Computed values

AlSb (F-43m), on the lattice of GaSb | DFT-PBE | shear modulus (VRH average) 28.87 GPa | Young's modulus (Voigt–Reuss–Hill average) 72.94 GPa | elastic constant C11 78.34 GPa | elastic constant C12 37.86 GPa | elastic constant C44 36.63 GPa; vs observed: unstrained AlSb (F-43m): shear modulus 31.9 GPa; unstrained AlSb (ZnS type, F-43m): C11 89.4 GPa (single crystal, adiabatic); unstrained AlSb (sphalerite, F-43m): C44 41.55 GPa (300 K, ultrasonic wave propagation); unstrained AlSb (zinc blende, F-43m): C12 43.41 GPa (300 K); unstrained AlSb (zincblende, F-43m): Young's modulus 79.4 GPa (isotropic polycrystal average)
orthorhombic Co3NiSi8 (Cmmm, no. 65) | DFT-PBEsol | average DOS within approximately ±0.4 eV of the Fermi level 0.258 states/eV per atom
monoclinic Lu4AlNbO10 (Cc, no. 9) | DFT-PBE | shortest Nb–neighbor distance in the first coordination shell 1.837 Å | first-shell Nb bond distance (max.) 1.866 Å
TiMoSe2Te2 (P3m1) | SevenNet-l3i5 (machine-learned potential) (remark: doubtful: it includes the strain energy of another functional's geometry) | enthalpy of formation -0.65 eV/atom
rhombohedral Sb2Te3 (R-3m, no. 166), external pressure of 3 GPa | PBE+D3(BJ) | calculated VBM–CBM gap 0.00 eV; vs observed: Sb2Te3 (R-3m) at ambient pressure: band gap 0.3 eV (300 K)
orthorhombic tridymite (SiO2) (C2221), +2% biaxial strain in the (001) plane | Tersoff (force field) | strain energy per atom 5.524 meV atom⁻¹ | average in-plane stress (σxx + σyy)/2 (tensile > 0) 2.817 GPa
trigonal Li2SnF6 (P-31m, no. 162), +1% strain applied along the [11-20] axis | DFT-r2SCAN | calculated lowest direct band-gap energy E_dir 6.341 eV
trigonal Se | PBE+SOC | wavenumber of the lowest-lying optical phonon at the Brillouin zone centre (negative if imaginary) 85.51 cm^-1
TlI-type AgCl (Cmcm) | SevenNet-l3i5 (machine-learned potential) | enthalpy of formation -0.42 eV/atom; vs observed: AgCl (Fm-3m): formation enthalpy -127.1 kJ/mol (298 K)
hexagonal CrN (P63/mmc, no. 194) | DFT-PBE | average DOS within approximately ±0.2 eV of the Fermi level 0.714 states/eV per atom
zinc-blende AlAs (F-43m), +4.5% uniaxial strain along [001], other dimensions held | PBE+D3(BJ) | strain energy per atom 15.19 meV atom⁻¹ | uniaxial stress (tension positive) 4.734 GPa
trigonal Hg2SeTe (P3m1, no. 156) | DFT-PBE (remark: without LO-TO splitting) | top zone-centre optical mode 149 cm^-1